DFT results

Compound & Space group & Theory & Remark & Magnetization M [μ_B/atom] & experimental value \\
\hline
Sc2Co2Sn & P4/mbm & r2SCAN & the magnetic order is undecided & 0.00 & - \\
K$_2$LiTe & R3m, rhombohedral & r2SCAN+rVV10 & - & 0.00 & - \\
Ti$_2$Pt$_2$GeSi & P$\bar{4}$m2, tetragonal & r2SCAN & - & 0.00 & - \\
SrSi6N8 & Imm2 & r2SCAN & - & 0.00 & - \\
Y2Ga2Sb & R-3m & r2SCAN & - & 0.00 & - \\
Ti$_7$C$_6$ & R$\bar{3}$m, rhombohedral & r2SCAN & the magnetic order is undecided & 0.08 & - \\
YPtPb & P$\bar{6}$2m, hexagonal & PBEsol & - & 0.00 & - \\
Ru3OsP4 & Pm & r2SCAN & - & 0.03 & - \\
Pb$_2$(BF$_4$)F$_3$ & P$\bar{1}$, triclinic & r2SCAN+rVV10 & - & 0.00 & - \\
La$_2$Ru$_2$Ga$_3$ & P$\bar{1}$, triclinic & r2SCAN & - & 0.00 & - \\
BiSc$_2$SbO$_8$ & Cm, monoclinic & r2SCAN+rVV10 & - & 0.00 & - \\
Ca$_2$CuO$_2$Cl & R$\bar{3}$m, rhombohedral & r2SCAN & - & 0.00 & - \\
Ti$_6$Ru$_2$C$_5$ & R$\bar{3}$m, rhombohedral & r2SCAN & - & 0.00 & - \\
TiV$_2$O$_7$ & C2, monoclinic & r2SCAN & - & 0.00 & - \\
Ta$_4$C$_3$N & Pm$\bar{3}$m, cubic & HSEsol & - & 0.00 & - \\
BaRuO3 & P3 & r2SCAN & - & 0.00 & BaRuO3 (3C cubic perovskite, Pm-3m): saturation moment per atom 0.16 μB \\
spinel Cd$_2$SiO$_4$ & - & HSE06 & - & 0.00 & - \\
Ba2Ta2O7 & Cmcm & HSE06 & - & 0.00 & - \\
BaLa9Al2N8 & P4mm & r2SCAN & the magnetic order is undecided & 0.05 & - \\
MgCd$_2$ZnGe$_4$N$_8$ & P$\bar{4}$, tetragonal & HSE06+D3 & - & 0.00 & - \\
Fe5Al8 & R-3m & r2SCAN & - & 0.00 & - \\
Fe$_3$Rh$_2$Al & P4/mmm, tetragonal & r2SCAN & - & 1.60 & - \\
Pb$_3$Ir$_2$S$_3$ & R$\bar{3}$, rhombohedral & r2SCAN+rVV10 & - & 0.00 & - \\
CdGa$_2$SiAs$_4$ & I$\bar{4}$2m, tetragonal & r2SCAN & - & 0.00 & - \\
TaNb$_2$Pb & P4/nmm, tetragonal & r2SCAN+rVV10 & - & 0.00 & - \\
K2NiF4-type Ca$_2$SiO$_4$ & - & PBE0 & - & 0.00 & - \\
Hf$_4$Nb$_8$TlSi$_{12}$Sb$_8$Te$_4$ & Cm, monoclinic & r2SCAN+rVV10 & - & 0.00 & - \\
RbTi$_5$O$_4$Te$_2$ & P4/mmm, tetragonal & PBEsol & - & 0.00 & - \\
Ag7Mo4O16 & R-3m & r2SCAN & the magnetic order is undecided & 0.03 & - \\
LiVO$_2$(OH)$_2$ & P2$_1$, monoclinic & r2SCAN+D4 & - & 0.00 & - \\
Sc$_5$Ir$_2$O$_{12}$ & C2/m, monoclinic & PBE0 & - & 0.00 & - \\
CdZnGe2As4 & I-42m & HSE06 & - & 0.00 & - \\